Computed values

- orthorhombic AlGa2As3 (Cmc21, #36): HSE06@PBE calculated band gap 1.72 eV
- TiHf2NbSi4 (Pmmm): TPSS calculated band gap 0.00 eV
- rutile ZnF2 (P42/mnm, #136): TPSS calculated band gap 3.75 eV; vs measured: band gap = 7.0 eV
- Ti5VN6 (C2/m), (100) surface, 12.6 Å film: DFT (PBEsol) calculated band gap 0.00 eV
- orthorhombic ZnIn2Te2Se2 (Fmm2, #42): DFT (PBE) calculated band gap 0.48 eV
- alpha-WB (I41/amd), (110) surface, 6.6 Å film: vdW-DF calculated band gap 0.00 eV; vs measured: bulk WB (I41/amd): band gap = 0 eV (a metal, no gap)
- karrooite (MgTi2O5), (001) face, film thickness 14.8 Å: DFT (LDA) calculated band gap 2.23 eV; vs measured: bulk MgTi2O5 (Cmcm): band gap = 3.6 eV (298 K)
- rhombohedral Sb2Te3 (R-3m, #166), two-dimensional (2D) nanosheet, 2 layers thick: DFT (LDA) calculated band gap 0.34 eV; vs measured: bulk Sb2Te3 (tetradymite, R-3m): band gap = 0.3 eV (298 K)